Simulation summary

compound  symmetry  case  observed  theory  remark  result
YCuAl  C2/m  -  -  HSE06  -  computed band gap Eg 0.0 eV
PbSn3Te2Se2  Cmmm, orthorhombic  -  -  r2SCAN  -  volumetric mass density 6.635 g/cc; mean nearest-neighbour distance 3.106 Å; lattice constant a 8.846 Å; unit cell dimension b 12.48 Å; c 4.426 Å; mean Te–neighbor distance (6 nearest neighbors) 3.126 Å
titanite-type CaGe2O5  C2/c  -2% uniaxial strain along [010]  -  LDA  -  strain energy per atom 3.774 meV atom⁻¹; uniaxial stress (tension positive) -5.481 GPa
K2NiF4-type rubidium tetrachlorocadmate  -  -  -  PBEsol  -  computed lowest direct bandgap 3.637 eV
B2 NiMn  -  under uniaxial strain of +1.6% in the [110] direction  unstrained NiMn (Pm-3m): volume 13.23 Å³/atom (diffraction)  PET-OMat-S (machine-learned potential)  -  cell volume per atom 12 Å3/atom
Hf5BN4  I4/m, tetragonal  -  -  r²SCAN+rVV10+SOC  -  heat of formation -1.8 eV/atom
TiIr2Al  I4/mmm, tetragonal  -  -  r²SCAN+SOC  -  cell volume per atom 14 Å3/atom
AlSiP  R3m, rhombohedral  -  -  HSE06  -  computed band gap Eg 1.8 eV
InCuSnS3  P2_1/m, monoclinic  -  -  HSE06  -  cell volume per atom 21 Å3/atom
zinc-blende ZnS  F-43m  -0.8% biaxial strain in the (110) plane  unstrained ZnS (sphalerite, F-43m): thermal conductivity 26.6 W/(m K) (single crystal, 273 K)  r2SCAN  -  min. optical phonon freq. at Γ (imag. as negative) 276.9 cm⁻¹; directionally averaged lattice thermal conductivity κL at 300 K 39.59 W/(m K); mean phonon thermal conductivity κph at 300 K, excluding phonon-isotope scattering 45.26 W/(m K)
SrPt2Cd3  P6/mmm  -  -  r2SCAN  -  ρλ product along [001] 8.177 10⁻¹⁶ Ω m²
Sn2Ge3Se2S3  Cm, monoclinic  -  -  PBEsol  -  mean S–neighbor distance (6 nearest neighbors) 2.806 Å
Ta2PtAl3  R-3m, rhombohedral  -  -  HSE06  -  density of states within about 0.2 eV of the Fermi energy 0.289 states/eV per atom
alpha-Ta2C  P-3m1  -0.8% biaxial strain in the (11-20) plane  unstrained Ta2C (P-3m1): volume 13.77 Å³/atom (293 K, diffraction)  r2SCAN  -  cell volume per atom 14 Å3/atom
MgAgZn2Se4  I-42m  -  -  MS0  doubtful: it includes the strain energy of another functional's geometry  heat of formation -0.6 eV/atom
LiAg2SO4F  P-42m, tetragonal  -  -  PBEsol  -  directionally averaged hole effective mass (harmonic mean) 1.262 m_e; highest Γ-point phonon frequency of the simulation cell 1038 cm⁻¹